Crystal; Space group; System; experimental value; Method; Volume [Å3/atom]
tantalum niobium vanadium selenide (TaNbV₂Se₆); R3, #146; -; -; DFT-PBEsol; 19
4H-Ag; P63/mmc; -1% uniaxial strain along [11-20]; unstrained Ag (P63/mmc): volume = 18.04 Å³/atom (diffraction); MACE-MPA-0 (machine-learned potential); 18
W4S3Se5; Pm; -1.6% biaxial strain in the (001) plane; -; PET-MAD-S 1.6+D3(BJ) (machine-learned potential); 19
magnesium nickel platinum sulfide (Mg₄NiPtS₈); C2/m, #12; uniaxial [100] strain of +0.8%; -; DFT-r2SCAN; 19
ScSiSe₃; P3̄1m, #162; -; -; SCAN+rVV10; 25
intermetallic VRuCoPd; Pmmm, #47; -; -; DFT-HSE06; 13
intermetallic V₆MoMn; Cmmm, #65; -; -; DFT-PBEsol; 13
RbKCu₄Cl₄I₂; Pm, #6; -; -; DFT-PBEsol; 26
intermetallic AuIn₂; Fm3̄m, #225; uniaxial [111] strain of +1.5%; unstrained AuIn2 (Fm-3m): volume = 22.91 Å³/atom (diffraction); DFT-PBEsol; 23
CdAl₄P₄Se; R3m, #160; -; -; PET-OMat-S (machine-learned potential); 22
magnesium cadmium zinc oxide (Mg₂CdZn₄O₇); R3m, #160; uniaxial [0001] strain of -3%; -; DFT-PBEsol; 12
beta-NaFeO2-type magnesium silicon nitride; -; uniaxial [001] strain of +1.6%; -; PET-OMat-S (machine-learned potential); 11
intermetallic FeIr₆Al; P4/mmm, #123; ↑↑ spin arrangement; -; DFT-PBEsol; 14
TaC; P63/mmc; started as NiAs type; TaC (Fm-3m): volume = 11.04 Å³/atom (diffraction); DFT-r2SCAN; 12
zirconium niobium antimonide (Zr₂NbSb); P4/mmm, #123; -; -; SOGGA; 20
intermetallic Ta₈In; I4/mmm, #139; -; -; DFT-PBEsol; 18